Simulation summary

Calculations on AgCuGa₄ in P4/mmm with DFT-LDA yield an electronic density of states near the Fermi level (within about 0.2 eV) of 0.285 states/eV per atom.

Calculations on InLaPt₂Al₂ in P-3m1 with DFT-LDA yield an electronic density of states near the Fermi level (within about 0.2 eV) of 0.502 states/eV per atom.

Calculations on potassium niobate in P4mm (uniaxial strain ∥ [001]: +2%, transverse dimensions constant) with r²SCAN (remark: without LO-TO splitting) yield a maximum zone-center phonon frequency (no LO-TO splitting) of 650 cm⁻¹. As measured, unstrained KNbO3 (orthorhombic perovskite, Amm2) has a highest zone-centre phonon of 601 cm⁻¹ (ceramic, Raman).

With GGA-PBEsol, we obtain for Rb₂PoCl₆ in Fm-3m a hole effective mass (harmonic mean over directions) of 2.030 m_e, a modulus of rigidity (Hill average) of 6.47 GPa, a Hill-averaged Young's modulus of 16.55 GPa, an elastic stiffness c11 of 19.48 GPa and an elastic stiffness c12 of 9.03 GPa.